Computed values

BeZnSe2 (P-4m2) (+2% strain along [001], no Poisson relaxation) was studied in PBEsol, where its energy difference ΔE with respect to the unstrained lattice equals 2.210 meV per atom and its longitudinal stress in uniaxial tension (+) or compression (−) equals 2.149 GPa.
Within PBEsol, Ge4Sn (R3m) (remark: without LO-TO splitting) is found to have a highest phonon wavenumber at q = 0 (without LO–TO splitting) of 270 1/cm.
LuZr3In2 (P-3m1) was studied in HSE06, where its density of states within about 0.2 eV of the Fermi energy equals 0.670 states/eV per atom, its GH equals 49.71 GPa, its Hill-averaged Young's modulus equals 126.0 GPa, its C11 equals 169.6 GPa, its C12 equals 85.03 GPa and its C13 equals 38.19 GPa.
Fe5Sn (Cmmm) was studied in r2SCAN, where its density of states within about 0.2 eV of the Fermi energy equals 0.570 states/eV per atom, its spin polarization ratio near the Fermi energy equals -41.69 % and its largest atomic spin magnetic moment equals 2.881 Bohr magnetons.
Within LDA, ZrTi2Mo (P4/mmm) is found to have a density of states within about 0.2 eV of the Fermi energy of 1.548 states/eV per atom and an average vF of 3.136 10⁵ m/s.
Cd2AsAt (I-42d) was studied in LDA (remark: doubtful: the gap is so narrow that the bands may be crossed or inverted), where its calculated Eg equals 0.10 eV.
InPO4 (I4_1/amd) was studied in PBEsol, where its hole effective mass (harmonic mean over directions) equals 3.809 m₀, its GH equals 62.04 GPa, its Hill-averaged Young's modulus equals 163.6 GPa, its C11 equals 237.5 GPa, its C12 equals 39.74 GPa and its C13 equals 126.5 GPa.
Hf2CP (P6_3/mmc) was studied in LAK, where its formation energy from the elements equals -1.19 eV/atom.
Within HSE06, Ti2NiAl3 (R-3m) is found to have a calculated Eg of 0.00 eV.
Ti2RuZn (P4/mmm) (+1% uniaxial strain along [001]) was studied in PET-OMAD-S (machine-learned potential), where its volume equals 14.6 Å3/atom.
Within PBEsol, Mg3Zn3GeO8 (C2/m) is found to have a speed of sound (shear waves, polycrystal) of 3.963 km s⁻¹ and a θD from elastic constants of 608.5 K.
Within SevenNet-l3i5+D3(BJ) (machine-learned potential), Rb2NaAuO (P4/mmm) is found to have a GH of 12.71 GPa, a Hill-averaged Young's modulus of 31.54 GPa, a C11 of 43.18 GPa, a C12 of 5.44 GPa, a C13 of 9.84 GPa and a C33 of 46.86 GPa.
HfSn2O6 (Cm) was studied in r2SCAN, where its static k value equals 11.9.
Within LDA (VWN), HfPt2Se4Te2 (P-3m1) (remark: doubtful) is found to have a density of states within about 0.2 eV of the Fermi energy of 0.324 states/eV per atom.
MgLa2 (Cmcm) (-0.5% biaxial strain in the (001) plane) was studied in SevenNet-l3i5 (machine-learned potential), where its energy difference ΔE with respect to the unstrained lattice equals 0.274 meV per atom and its average in-plane stress (tensile positive) equals -0.265 GPa.
TiSiC2 (P-4m2) was studied in GLLB-SC, where its calculated Eg equals 1.61 eV.
Within LDA, TaNbNi (Fmmm) is found to have a calculated Eg of 0.00 eV.
Within r2SCAN, Pb4CdSTe4 (R-3m) (uniaxial strain ε = +1% along [1-100]) is found to have an energy difference ΔE with respect to the unstrained lattice of 0.441 meV per atom and a longitudinal stress in uniaxial tension (+) or compression (−) of 0.438 GPa.
Within r2SCAN, zincblende GaN (F-43m) (uniaxial strain ε = -3% along [111]) is found to have a volume of 11.2 Å3/atom. Measurements on unstrained GaN (P63mc) find a volume of 11.52 Å³/atom (diffraction).
Within HSE06, SrYGa (I4/mmm) is found to have a formation energy from the elements of -0.40 eV/atom.
half-Heusler TiCoSb (F-43m) (+1.6% biaxial strain in the (001) plane) was studied in PBEsol, where its calculated Eg equals 0.98 eV.
Within r2SCAN0, Pb7SnTe8 (Fm-3m) is found to have a volume of 34.2 Å3/atom.
Within r2SCAN+D3(BJ), W3MoS7O (Pm) is found to have a hole effective mass (harmonic mean over directions) of 0.713 m₀, a Γ-point frequency of the computational cell's topmost phonon branch of 574.4 1/cm and an enthalpy of mixing ΔH_mix from the Pmm2 end members W3MoS8 and W3MoO8 of 43.90 meV per atom.
AgZr6Sn (P-6m2) was studied in MS-B86bl, where its volume equals 21.8 Å3/atom.